formula	symmetry	case	measured	theory	remark	result
orthorhombic Sn2CuPd	Pnnm, #58	-	-	DFT-PBE	-	energy of formation -0.27 eV/atom
monoclinic Ca2SiN2Cl2	C2/m, #12	at 2 GPa	-	DFT-PBEsol	-	computed band gap 2.88 eV
Sb4Ga2Se6Te3	-	2D form, +1% biaxial strain in its plane	-	DFT-PBE	-	computed band gap 0.29 eV
trigonal GeSn2	P-3m1, #164	at 1.5 GPa	-	DFT-PBE	-	volume 31.1 Å³/atom
hexagonal Pd2Co2SiGe	P-6m2, #187	at 4 GPa	-	DFT-PBE	-	volume 12.7 Å³/atom
Sn4S5Se3	Cm	-1.6% uniaxial strain along [100]	unstrained SnS1.25Se0.75 (alloy, P-3m1): optical gap 1.71 eV (300 K, piezoreflectance)	HSE06@PBE	-	computed smallest direct gap 1.196 eV
rhombohedral WNbTa2C4	R3m, #160	+3% shear strain between [1-100] and [11-20]	-	revPBE	-	computed band gap 0.00 eV
monoclinic ordered Zr0.5Ti0.5O2	C2, #5	-	-	DFT-PBEsol	-	volume 26.1 Å³/atom
half-Heusler NiHfSi	-	+1.5% biaxial strain in the (001) plane	-	DFT (LDA)	doubtful	mean electron mass 0.70 m_e
BiSbSeTe2	-	sheet, -1.5% uniaxial strain along a shortest lattice vector	-	DFT-PBEsol	-	energy relative to the unstrained cell 1.375 meV/atom; uniaxial stress, positive in tension -0.956 N/m
rhombohedral ordered Ga0.5Al0.5P	R3m, #160	+3% biaxial strain in the (11-20) plane, other dimensions held	-	DFT-PBE	-	mean distance to the nearest neighbour 2.418 Å; shortest distance from P to its first shell of neighbours 2.415 Å; longest distance from P to its first shell of neighbours 2.454 Å
monoclinic CoOsSb4	P2/m, #10	-1% biaxial strain in the (001) plane	-	DFT (LDA)	-	computed band gap 0.00 eV
cubic MgCu	Pm-3m, #221	-	-	DFT-r2SCAN	-	volume 15.3 Å³/atom
In2PAs	P-4m2	-	-	GFN1-xTB (tight binding)	-	volume 27.2 Å³/atom
tetragonal RuTaC2	P4/mmm, #123	-	-	DFT-PBE	-	bulk modulus 312 GPa
Ni	Fm-3m	at 4.5 GPa	Ni (fcc, Fm-3m) at ambient pressure: ordered moment 0.6 μB (for Ni, 0 K, neutron diffraction)	WC	-	density of states within about 0.2 eV of the Fermi level 1.614 states/eV per atom; mean Fermi velocity 2.883 10⁵ m/s; spin polarisation near the Fermi level -79.07 %; largest spin moment on one atom 0.655 μB; enthalpy relative to the hcp structure -30.82 meV/atom